Simulation summary

## ordered SnS₁.₇₅Se₀.₂₅ (Pm, #6)
SevenNet-l3i5+D3(BJ) (machine-learned potential) results
volume: 23.4 Å³ per atom

## Rb2PbCl6 (Fm-3m)
SCAN results
volume: 29.5 Å³ per atom
expt.: volume 29.63 Å³/atom (diffraction)